Calculated properties

With HSE06 hybrid DFT, we obtain for tetragonal LiScAgAl [I-4m2] a cell volume per atom of 16.9 Å³/atom.

Calculations on Ta2VCo2Ni [C2/m] with DFT (PBEsol) yield a cell volume per atom of 12.8 Å³/atom.

With r2SCAN+rVV10, we obtain for LaNiPtGa [R3m] a cell volume per atom of 19.5 Å³/atom.

Calculations on monoclinic Cu2ZnSnSe3Te [Cm] (biaxially strained by +1.2% in the (001) plane) with DFT (PBEsol) yield a cell volume per atom of 24.1 Å³/atom.

With AM05, we obtain for RaTe2 [C2/c] a cell volume per atom of 42.8 Å³/atom.

With HSE06 hybrid DFT, we obtain for tetragonal Cs2NaAuO [P4/mmm] a cell volume per atom of 33.0 Å³/atom.

With HSE06 hybrid DFT, we obtain for tetragonal Hf2AgNi3Al2 [P-4m2] a cell volume per atom of 14.9 Å³/atom.

Calculations on monoclinic Mg2HgN2 [C2/m] with HSE06 hybrid DFT yield a cell volume per atom of 14.9 Å³/atom.

Calculations on PdCuSb2 [P-3m1] with DFT (PBEsol) yield a cell volume per atom of 19.6 Å³/atom.

Calculations on MnBeZn2O4 [I-42m] (-1.6% uniaxial strain along [110]) with HSE06 hybrid DFT yield a cell volume per atom of 10.6 Å³/atom.

Calculations on orthorhombic Sr3PdAs4 [Immm] (biaxially strained by +1.2% in the (001) plane) with SOGGA yield a cell volume per atom of 26.5 Å³/atom.

With PET-OMat-S (machine-learned potential), we obtain for rhombohedral potassium niobate (-1.5% [1-100] uniaxial strain) a cell volume per atom of 13.7 Å³/atom. When unstrained KNbO3 (P4mm) is measured, the volume is 12.98 Å³/atom (diffraction).

With DFT (PBEsol), we obtain for rhombohedral Ti3Ru4Cu [R-3m] a cell volume per atom of 13.7 Å³/atom.

With DFT (PBEsol), we obtain for rhombohedral NbTiCN [R3m] (7.5 GPa) a cell volume per atom of 10.0 Å³/atom.

With PET-OMAD-S (machine-learned potential), we obtain for tetragonal BiCuSeO [P4/nmm] (6 GPa) a cell volume per atom of 15.8 Å³/atom.

Calculations on tetragonal NaMgBiO4 [I-4] (20 GPa) with r2SCAN meta-GGA yield a cell volume per atom of 11.3 Å³/atom.

Calculations on trigonal CoNi3Pd2 [P3m1] with MACE-MPA-0 (machine-learned potential) yield a cell volume per atom of 12.7 Å³/atom.

With rigid-ion Morse (force field), we obtain for LiNbO3-type MgTiO3 [R3c] (-1% uniaxial strain along [0001]) a cell volume per atom of 10.2 Å³/atom. Experiment gives unstrained MgTiO3 (R-3) a volume of 10.26 Å³/atom (diffraction).

Calculations on tetragonal PtZn2 [I4/mmm] with DFT (PBEsol) yield a cell volume per atom of 14.2 Å³/atom.

Calculations on 27R-silicon carbide (+1.5% [1-100] uniaxial strain) with MACE-MPA-0 (machine-learned potential) yield a cell volume per atom of 10.7 Å³/atom. Experiment gives unstrained SiC (27-layer polytype, R3m) a volume of 10.34 Å³/atom (diffraction).

Calculations on trigonal LiYS2 [P-3m1] with DFT-LDA yield a cell volume per atom of 19.3 Å³/atom.

With DFT (PBEsol), we obtain for hexagonal AlRh6Si4 [P-6m2] a cell volume per atom of 13.7 Å³/atom.

Calculations on orthorhombic ScGaAlN3 [Imm2] (5 GPa) with DFT-LDA yield a cell volume per atom of 9.3 Å³/atom.

Calculations on Nb2CuAl [I4/mmm] with r2SCAN meta-GGA yield a cell volume per atom of 15.7 Å³/atom.

With EAM (force field), we obtain for L12 Pt3Al a cell volume per atom of 15.0 Å³/atom.

Calculations on SrIn2PbCl6 [R3] with PET-MAD-S 1.6 (machine-learned potential) yield a cell volume per atom of 33.7 Å³/atom.

Calculations on rhombohedral Sc6InGaN8 [R3m] with DFT (PBEsol) yield a cell volume per atom of 11.1 Å³/atom.

Calculations on SnSi2 [I-4m2] (-2% biaxial strain in the (001) plane) with DFT (PBEsol) yield a cell volume per atom of 23.8 Å³/atom.

Calculations on trigonal HfZrSe2Te2 [P-3m1] (biaxially strained by +1% in the (0001) plane) with vdW-DF3-opt1 yield a cell volume per atom of 27.3 Å³/atom.

With DFT (PBEsol), we obtain for cubic Ag3AsO4 (silver arsenate) [P-43n] (biaxially strained by +3% in the (001) plane) a cell volume per atom of 14.4 Å³/atom. When unstrained Ag3AsO4 (P-43n) is measured, the volume is 14.31 Å³/atom (diffraction).

Calculations on rhombohedral Sc2C (discandium carbide) [R-3m] with HSE12s yield a cell volume per atom of 17.6 Å³/atom.

Calculations on tetragonal Mg6AlGa [P4/mmm] with LAK yield a cell volume per atom of 20.4 Å³/atom.